Calculated properties

crystal; symmetry; case; functional; result; expt.
Ca3Sc2Ni13; No. 166; -; DFT-PBE; "lattice constant a 4.933 Å; lattice constant c 36.23 Å"; -
HfGeO4; No. 115; -; DFT (r2SCAN); "lattice constant a 3.414 Å; lattice constant c 5.391 Å; density 8.329 g/cm³; mean distance to the nearest neighbour 1.931 Å"; -
RbKH2S2O6; P1; -; hybrid DFT (HSE06); "lattice constant a 5.011 Å; lattice constant b 5.858 Å; lattice constant c 6.707 Å; density 2.643 g/cm³; mean distance to the nearest neighbour 1.546 Å; shortest distance from S to its first shell of neighbours 1.479 Å"; -
NiGa2S4; No. 12; -4.5% biaxial strain in the (001) plane; rev-vdW-DF2; "lattice constant a 5.988 Å; lattice constant b 3.447 Å; lattice constant c 12.33 Å; density 4.260 g/cm³; mean distance to the nearest neighbour 2.271 Å; shortest distance from Ga to its first shell of neighbours 2.244 Å"; -
Cl; Cmce; at 1.5 GPa; HSE06+D3; "lattice constant a 6.207 Å; lattice constant b 4.144 Å; lattice constant c 8.095 Å; density 2.262 g/cm³; mean distance to the nearest neighbour 1.970 Å; shortest distance from Cl to its first shell of neighbours 1.970 Å"; "Cl (Cmce): a = 6.29, b = 4.5, c = 8.21 Å (diffraction, on the paper's own axes); Cl2 (solid, Cmce) at ambient pressure: density 2.03 g/cm³ (solid state)"
Ag2CdSnTeS2Se; No. 8; +1.2% uniaxial strain along [010]; hybrid DFT (HSE06); "lattice constant a 8.636 Å; lattice constant b 8.407 Å; lattice constant c 7.478 Å; density 5.347 g/cm³; mean distance to the nearest neighbour 2.542 Å; shortest distance from S to its first shell of neighbours 2.442 Å"; -
Mn5B2; C2/c; -; DFT-PBEsol; "lattice constant a 11.22 Å; lattice constant b 4.372 Å; lattice constant c 5.226 Å; density 7.737 g/cm³; mean distance to the nearest neighbour 2.038 Å; β of the conventional cell 97.17 °"; -
KLaZrSnO6; No. 82; -; DFT (r2SCAN); "lattice constant a 5.723 Å; lattice constant c 8.301 Å; density 5.912 g/cm³; mean distance to the nearest neighbour 2.176 Å; shortest distance from K to its first shell of neighbours 2.744 Å; longest distance from K to its first shell of neighbours 3.535 Å"; -
epsilon-Bi2O3; Pccn; -3.6% biaxial strain in the (001) plane; DFT (r2SCAN); "lattice constant a 4.902 Å; lattice constant b 12.23 Å; lattice constant c 5.681 Å; density 9.084 g/cm³; mean distance to the nearest neighbour 2.119 Å; shortest distance from O to its first shell of neighbours 2.105 Å"; "Bi2O3 (Pccn): a = 4.955, b = 12.73, c = 5.585 Å (293 K, diffraction, on the paper's own axes); unstrained Bi2O3 (bismite, P21/c): density 9.37 g/cm³"
MnPt4CoNi3; No. 44; -; DFT-PBEsol; "lattice constant a 3.663 Å; lattice constant b 7.972 Å; lattice constant c 7.939 Å; density 15.33 g/cm³; mean distance to the nearest neighbour 2.557 Å; shortest distance from Ni to its first shell of neighbours 2.469 Å"; -
NbI5; No. 2; -; r²SCAN+D3(BJ); "lattice constant a 7.061 Å; lattice constant b 7.653 Å; lattice constant c 10.39 Å; density 5.167 g/cm³; mean distance to the nearest neighbour 2.721 Å; shortest distance from Nb to its first shell of neighbours 2.649 Å"; "a = 7.591, b = 10.322, c = 6.977 Å (X-ray diffraction, on the paper's own axes); NbI5 (phase not stated): density 5.32 g/cm³"
ZnSb2O6; No. 12; at 20 GPa; hybrid DFT (HSE06); "lattice constant a 9.550 Å; lattice constant b 3.686 Å; lattice constant c 6.118 Å; density 6.963 g/cm³; mean distance to the nearest neighbour 1.877 Å; shortest distance from Zn to its first shell of neighbours 1.874 Å"; ZnSb2O6 (ordoñezite, P42/mnm) at ambient pressure: density 6.635 g/cm³
NiPd2Fe; No. 123; +1% biaxial strain in the (001) plane; DFT-PBEsol; "lattice constant a 3.812 Å; lattice constant c 3.584 Å; density 10.44 g/cm³; mean distance to the nearest neighbour 2.616 Å; shortest distance from Fe to its first shell of neighbours 2.616 Å; longest distance from Fe to its first shell of neighbours 2.696 Å"; -
Sn3As2Se6; No. 147; -; DFT (r2SCAN); "lattice constant a 7.296 Å; lattice constant c 6.806 Å; density 5.186 g/cm³; mean distance to the nearest neighbour 2.583 Å"; -
CoNi2Cu2; P-3m1; -; DFT-PBEsol; "lattice constant a 2.474 Å; lattice constant c 10.18 Å; density 9.333 g/cm³; mean distance to the nearest neighbour 2.453 Å"; -
Cr3C2; No. 62; at 4.5 GPa; DFT (r2SCAN); "lattice constant a 5.415 Å; lattice constant b 2.776 Å; lattice constant c 11.33 Å; density 7.020 g/cm³; mean distance to the nearest neighbour 1.995 Å; shortest distance from Cr to its first shell of neighbours 1.980 Å"; "Cr3C2 (Pnma): a = 5.553 Å (on the paper's own axes); Cr3C2 (orthorhombic, Pnma) at ambient pressure: density 6.68 g/cm³ (X-ray density)"